Task: estimate the DFT (PBEsol) result for the lutetium cobalt ruthenium boride Lu2CoRu5B4 (Cmmm) (biaxially strained by +1% in the (010) plane).
Answer: a-axis length 5.490 Å, cell parameter along the b axis 9.060 Å, length of lattice vector c 6.011 Å, mass density 10.64 g/cm3, nearest-neighbor distance averaged over all atoms 2.281 Å and distance from cobalt to the closest atom in its first coordination shell 2.109 Å

Q: What does DFT (PBEsol) give for the magnesium mercury sulfide MgHg2S3 (Pmn2_1) (remark: doubtful: the gap is so narrow that the bands may be inverted)?
A: The hole effective mass (harmonic mean over directions) is 0.422 m₀.

Q: What does DFT (PBE) give for ordered Ga0.4Al0.6As (R3m) (biaxially strained by -1.5% in the (10-10) plane)?
A: The CBM effective mass is 0.07 m₀.

Task: estimate the DFT (PBE) result for Al5B2P7 (Imm2) (remark: doubtful: it includes the strain energy of another functional's geometry).
Answer: ΔHf -0.41 eV/atom

Q: What does PET-OMat-S (machine-learned potential) give for the cadmium sulfide CdS (P6_3mc)?
A: The volume is 26.2 Å³/atom.
In the lab, CdS (F-43m) shows a volume of 24.81 Å³/atom (diffraction).

Task: estimate the PET-OMat-S (machine-learned potential) result for La4TiCAs4 (P-6m2).
Answer: B0 49 GPa

Task: estimate the DFT (PBE) result for ordered In0.8Ga0.2P0.4Sb0.6 (R3m).
Answer: ΔHf -0.13 eV/atom

Task: estimate the DFT-LDA result for a 2D slab of molybdenum sulfide MoS2 (strained -1.2% along both in-plane axes) (remark: without LO-TO splitting).
Answer: ω_max(Γ) 483 cm⁻¹